When beta-HfMo2O8 in C2/c is calculated with HSE06, the lattice parameter along the a axis is 11.33 Å, the unit-cell edge length b is 8.013 Å and the lattice constant c is 7.453 Å. As measured, it has a = 11.414, b = 7.91, c = 7.439 Å (powder X-ray diffraction, on the paper's own axes). We ran PBEsol on Zr2Cu2Si2AsP in P4mm and found that its lattice parameter along the a axis is 3.598 Å and its lattice constant c is 9.435 Å. We ran r2SCAN on Se substituting for Te in MoCu3Te4 in No. 215 (sublattice concentration 1/16) and found that its lattice parameter along the a axis is 5.877 Å, its ⟨d_NN⟩ (dopant site, 4-fold coordination) is 2.428 Å and its ΔV/V (per-atom volumes) is -0.839 %. We ran PBEsol on PbSn2SSe2 in No. 139 and found that its lattice parameter along the a axis is 4.189 Å, its lattice constant c is 17.79 Å, its volumetric mass density is 6.752 g cm⁻³, its mean nearest-neighbour distance is 2.927 Å and its minimum distance between any two atoms is 2.891 Å.